First-principles data

In experiments on unstrained Mn2SrAs2 (trigonal CaAl2Si2-type, P-3m1), the ordered moment is 3.6 μB (for Mn, neutron diffraction). DFT-PBE predicts that trigonal Mn₂SrAs₂ (P3̄m1) (under -1.6% of biaxial strain in the (0001) plane (on the ordered crystal's own axes)) has a density of states within about 0.4 eV of the Fermi level of 0.324 states/eV per atom and a largest spin moment on one atom of 3.513 μB.